DFT results

MoP2 in P-6m2
functional: r2SCAN meta-GGA
a: 3.349 angstrom
lattice parameter c: 5.069 angstrom
crystallographic density Dx: 5.325 g/cm3
average nearest-neighbor distance ⟨dNN⟩: 2.254 angstrom
mean P–neighbor distance (4 nearest neighbors): 2.355 angstrom

Ir2Si in Fm-3m
functional: r2SCAN meta-GGA
a: 5.620 angstrom
crystallographic density Dx: 15.44 g/cm3
average nearest-neighbor distance ⟨dNN⟩: 2.433 angstrom
experimental value: Ir2Si (Pnma): density 17.066 g/cm³ (X-ray)

Mg5ZnS2Se2Te2 in P1
functional: HSE06 hybrid DFT
a: 7.282 angstrom
b: 7.283 angstrom
lattice parameter c: 7.340 angstrom
crystallographic density Dx: 3.450 g/cm3
average nearest-neighbor distance ⟨dNN⟩: 2.505 angstrom

MgAg2SnTe4 in I-42m
functional: r2SCAN meta-GGA
a: 6.431 angstrom
lattice parameter c: 13.02 angstrom
crystallographic density Dx: 5.359 g/cm3
average nearest-neighbor distance ⟨dNN⟩: 2.789 angstrom

NbMo3 in Immm, 8 GPa
functional: r2SCAN meta-GGA
a: 3.151 angstrom
b: 4.457 angstrom
lattice parameter c: 8.926 angstrom
crystallographic density Dx: 10.09 g/cm3
average nearest-neighbor distance ⟨dNN⟩: 2.715 angstrom
⟨dNN⟩ (Mo site, 8-fold coordination): 2.727 angstrom

AuPt2Zn in I-4m2, (001) plane strained biaxially by -1%
functional: r2SCAN meta-GGA
a: 3.977 angstrom
lattice parameter c: 7.775 angstrom
crystallographic density Dx: 17.63 g/cm3
average nearest-neighbor distance ⟨dNN⟩: 2.781 angstrom
minimum distance from Zn to its nearest neighbors: 2.781 angstrom
maximum first-shell bond length around zinc: 2.812 angstrom

D022 NbNi3, uniaxially strained by +1% along [110]
functional: r2SCAN meta-GGA
a: 3.621 angstrom
lattice parameter c: 7.382 angstrom
crystallographic density Dx: 9.228 g/cm3
average nearest-neighbor distance ⟨dNN⟩: 2.546 angstrom
minimum distance from Ni to its nearest neighbors: 2.546 angstrom
maximum first-shell bond length around nickel: 2.585 angstrom
experimental value: unstrained NbNi3 (γ'' (body-centred tetragonal), I4/mmm): a = 3.624, c = 7.406 Å

Lu3InC2F4 in Cm
functional: r2SCAN meta-GGA
remark: doubtful: two programs disagree under PBEsol
a: 13.83 angstrom

MgSc4C2S in P-6m2
functional: DFT (PBEsol)
a: 3.357 angstrom
lattice parameter c: 14.05 angstrom
crystallographic density Dx: 3.151 g/cm3
average nearest-neighbor distance ⟨dNN⟩: 2.450 angstrom

Sc3VRu4 in P4/mmm
functional: r2SCAN meta-GGA
a: 3.120 angstrom
lattice parameter c: 12.74 angstrom
crystallographic density Dx: 7.904 g/cm3
average nearest-neighbor distance ⟨dNN⟩: 2.678 angstrom

CsAgAsCl6 in C2, uniaxially strained by -0.5% along [001]
functional: r2SCAN meta-GGA
a: 7.085 angstrom
b: 11.47 angstrom
lattice parameter c: 7.499 angstrom
crystallographic density Dx: 2.886 g/cm3
average nearest-neighbor distance ⟨dNN⟩: 2.514 angstrom
minimum distance from Ag to its nearest neighbors: 2.447 angstrom

Al4P2AsSb in P3m1
functional: r2SCAN meta-GGA
a: 4.018 angstrom
lattice parameter c: 13.26 angstrom
crystallographic density Dx: 3.283 g/cm3
average nearest-neighbor distance ⟨dNN⟩: 2.432 angstrom

ZnCdO2 in P4/mmm, uniaxially strained by +3.6% along [001]
functional: r2SCAN meta-GGA
a: 3.165 angstrom
lattice parameter c: 4.677 angstrom
crystallographic density Dx: 7.434 g/cm3
average nearest-neighbor distance ⟨dNN⟩: 2.238 angstrom
minimum distance from Zn to its nearest neighbors: 2.238 angstrom
maximum first-shell bond length around zinc: 2.339 angstrom

c-boron nitride
functional: HSE06 hybrid DFT
a: 3.596 angstrom
crystallographic density Dx: 3.544 g/cm3
average nearest-neighbor distance ⟨dNN⟩: 1.557 angstrom
minimum distance from N to its nearest neighbors: 1.557 angstrom
maximum first-shell bond length around nitrogen: 1.557 angstrom
experimental value: a = 3.615 Å (zincblende, 298 K), density 3.48 g/cm³ (cubic, theoretical full density)

SrCaCu2As2 in P-3m1
functional: DFT (PBEsol)
a: 4.168 angstrom
lattice parameter c: 8.147 angstrom
crystallographic density Dx: 5.482 g/cm3
average nearest-neighbor distance ⟨dNN⟩: 2.652 angstrom

C2BiO3 in C2/m, (100) plane strained biaxially by -1.6%
functional: HSE06+D3
a: 10.25 angstrom
b: 7.782 angstrom
lattice parameter c: 4.243 angstrom
crystallographic density Dx: 5.542 g/cm3
average nearest-neighbor distance ⟨dNN⟩: 1.537 angstrom
minimum distance from Bi to its nearest neighbors: 2.113 angstrom

HfSnPtSe6 in R3, (0001) plane strained biaxially by +2.4%
functional: r²SCAN+D3(BJ)
a: 6.629 angstrom
lattice parameter c: 18.02 angstrom
crystallographic density Dx: 7.018 g/cm3
average nearest-neighbor distance ⟨dNN⟩: 2.579 angstrom
minimum distance from Pt to its nearest neighbors: 2.539 angstrom
maximum first-shell bond length around platinum: 2.540 angstrom

1T-hafnium diselenide in P-3m1, (0001) plane strained biaxially by -0.75%
functional: r²SCAN+D3(BJ)
a: 3.716 angstrom
lattice parameter c: 6.219 angstrom
crystallographic density Dx: 7.513 g/cm3
average nearest-neighbor distance ⟨dNN⟩: 2.656 angstrom
minimum distance from Hf to its nearest neighbors: 2.656 angstrom
maximum first-shell bond length around hafnium: 2.656 angstrom
experimental value: unstrained HfSe2 (P-3m1): density 7.46 g/cm³; unstrained HfSe2 (hexagonal, P-3m1): a = 3.745, c = 6.16 Å

Zr2Ir in I4/mmm
functional: r2SCAN meta-GGA
a: 3.322 angstrom
lattice parameter c: 10.50 angstrom
crystallographic density Dx: 10.74 g/cm3
average nearest-neighbor distance ⟨dNN⟩: 2.853 angstrom

CuAu-ordered copper aluminum diselenide in P-4m2, uniaxially strained by -1.6% along [110]
functional: HSE06+D3
remark: doubtful: the cell may not be fully relaxed
a: 3.876 angstrom
lattice parameter c: 5.759 angstrom
crystallographic density Dx: 4.771 g/cm3
average nearest-neighbor distance ⟨dNN⟩: 2.457 angstrom
minimum distance from Cu to its nearest neighbors: 2.457 angstrom
maximum first-shell bond length around copper: 2.777 angstrom
experimental value: unstrained CuAlSe2 (chalcopyrite, I-42d): density 4.7 g/cm³

V2MoO8 in Cmm2
functional: r2SCAN meta-GGA
a: 3.641 angstrom
b: 19.15 angstrom
lattice parameter c: 4.145 angstrom
crystallographic density Dx: 3.745 g/cm3
average nearest-neighbor distance ⟨dNN⟩: 1.719 angstrom
minimum distance from V to its nearest neighbors: 1.580 angstrom
experimental value: a = 3.62, b = 19.4, c = 4.13 Å (diffraction, on the paper's own axes)

B1 tantalum carbide
functional: r2SCAN meta-GGA
a: 4.462 angstrom
crystallographic density Dx: 14.42 g/cm3
average nearest-neighbor distance ⟨dNN⟩: 2.231 angstrom
minimum distance from C to its nearest neighbors: 2.231 angstrom
maximum first-shell bond length around carbon: 2.231 angstrom
experimental value: a = 4.46 Å (fcc), density 14.3 g/cm³ (298 K)

KNi2Se2 in I4/mmm
functional: DFT (PBEsol)
a: 3.873 angstrom
lattice parameter c: 12.80 angstrom
crystallographic density Dx: 5.440 g/cm3
average nearest-neighbor distance ⟨dNN⟩: 2.539 angstrom
minimum distance from Ni to its nearest neighbors: 2.344 angstrom
maximum first-shell bond length around nickel: 2.344 angstrom
experimental value: a = 3.893, c = 13.316 Å (ThCr2Si2-type tetragonal, 15 K, neutron powder diffraction)

WCoPtNi in P-1
functional: r2SCAN meta-GGA
a: 3.887 angstrom
b: 3.526 angstrom
lattice parameter c: 3.731 angstrom
crystallographic density Dx: 16.12 g/cm3
average nearest-neighbor distance ⟨dNN⟩: 2.567 angstrom
mean W–neighbor distance (12 nearest neighbors): 2.628 angstrom

SrYCuS3 in Cmcm
functional: r2SCAN meta-GGA
a: 3.935 angstrom
b: 13.00 angstrom
lattice parameter c: 10.22 angstrom
crystallographic density Dx: 4.272 g/cm3
average nearest-neighbor distance ⟨dNN⟩: 2.511 angstrom

V2Mn3Al in Cmmm, uniaxially strained by +0.8% along [100]
functional: r2SCAN meta-GGA
remark: doubtful
a: 4.278 angstrom
b: 12.74 angstrom
lattice parameter c: 3.028 angstrom
crystallographic density Dx: 5.910 g/cm3
average nearest-neighbor distance ⟨dNN⟩: 2.592 angstrom
minimum distance from Mn to its nearest neighbors: 2.566 angstrom

HfSH2 in R3m
functional: r2SCAN meta-GGA
a: 3.409 angstrom
lattice parameter c: 12.97 angstrom
crystallographic density Dx: 8.115 g/cm3
average nearest-neighbor distance ⟨dNN⟩: 2.115 angstrom

GaAl3As2Sb2 in Cm
functional: r2SCAN meta-GGA
a: 13.91 angstrom
b: 4.185 angstrom
lattice parameter c: 7.244 angstrom
crystallographic density Dx: 4.350 g/cm3
average nearest-neighbor distance ⟨dNN⟩: 2.513 angstrom
lattice angle β of the conventional cell: 100.0 degrees

Sc3NiGa3Ge2 in P-62m
functional: r2SCAN meta-GGA
a: 6.654 angstrom
lattice parameter c: 3.937 angstrom
crystallographic density Dx: 6.028 g/cm3
average nearest-neighbor distance ⟨dNN⟩: 2.587 angstrom

HfPdAgAl in F-43m
functional: r2SCAN meta-GGA
a: 6.466 angstrom
crystallographic density Dx: 10.31 g/cm3
average nearest-neighbor distance ⟨dNN⟩: 2.800 angstrom
minimum distance from Hf to its nearest neighbors: 2.800 angstrom
maximum first-shell bond length around hafnium: 2.800 angstrom

gamma′-GaSe in R-3m
functional: HSE06+D3
a: 3.771 angstrom
lattice parameter c: 24.49 angstrom
crystallographic density Dx: 4.913 g/cm3
average nearest-neighbor distance ⟨dNN⟩: 2.451 angstrom
minimum distance from Ga to its nearest neighbors: 2.442 angstrom
maximum first-shell bond length around gallium: 2.460 angstrom
experimental value: GaSe (hexagonal (lamellar)): density 5.01 g/cm³

Bi3AsSe3Te3 in R3m
functional: r²SCAN+D3(BJ)
a: 4.180 angstrom
lattice parameter c: 59.74 angstrom
crystallographic density Dx: 7.282 g/cm3
average nearest-neighbor distance ⟨dNN⟩: 2.927 angstrom